First-principles data

[r²SCAN and r²SCAN+rVV10] brushite (CaHPO4·2H2O): static dielectric constant = 6.1
[DFT (r2SCAN)] fluorite ThO2: static dielectric constant = 20.6; vs experiment: static permittivity 18.9 (low-frequency dielectric measurement)
[DFT (r2SCAN)] orthorhombic Y2W3O12: static dielectric constant = 6.1
[DFT (r2SCAN)] CaAgRhF6 (space group P42nm, tetragonal) (remark: has imaginary modes): static dielectric constant = 5.9
[DFT (r2SCAN)] AlVO4 (space group Cmcm, orthorhombic): static dielectric constant = 9.1
[r²SCAN and r²SCAN+rVV10] TlF (space group P4/nmm, tetragonal): static dielectric constant = 26.1
[r²SCAN and r²SCAN+rVV10] CuSc5Te8 (space group F-43m): static dielectric constant = 16.0
[r²SCAN and r²SCAN+rVV10] Al3AsTe3 (space group Cm, monoclinic): static dielectric constant = 10.0